Simulation summary

TiAl3-type TaGa₃
functional: PET-MAD-S 1.6 (machine-learned potential)
remark: without LO-TO splitting
highest phonon wavenumber at q = 0 (without LO–TO splitting): 228 cm^-1

La5Pb3C (P63/mcm)
functional: DFT (PBEsol)
remark: without LO-TO splitting
highest phonon wavenumber at q = 0 (without LO–TO splitting): 447 cm^-1

scandium sesquioxide (Sc₂O₃) (R3̄, rhombohedral)
functional: DFT (PBEsol)
remark: without LO-TO splitting
highest phonon wavenumber at q = 0 (without LO–TO splitting): 647 cm^-1
experiment: Sc2O3 (Ia-3): highest zone-centre phonon 669 cm⁻¹ (powder, Raman)

B2 ruthenium monosilicide, +1.5% biaxial strain parallel to (110)
functional: DFT (PBEsol)
remark: without LO-TO splitting
highest phonon wavenumber at q = 0 (without LO–TO splitting): 260 cm^-1

F6 Ta1 Zr1 (Fm3̄m, cubic)
functional: DFT-LDA
remark: without LO-TO splitting
highest phonon wavenumber at q = 0 (without LO–TO splitting): 581 cm^-1

Ir1 Sc1 Si3 (I4mm, tetragonal)
functional: DFT (PBE)
remark: without LO-TO splitting
highest phonon wavenumber at q = 0 (without LO–TO splitting): 447 cm^-1

Zn2STe (P3m1)
functional: DFT (PBEsol)
remark: without LO-TO splitting
highest phonon wavenumber at q = 0 (without LO–TO splitting): 298 cm^-1

Li3 Pt1 (Fm3̄m, cubic)
functional: DFT (PBEsol)
remark: without LO-TO splitting
highest phonon wavenumber at q = 0 (without LO–TO splitting): 412 cm^-1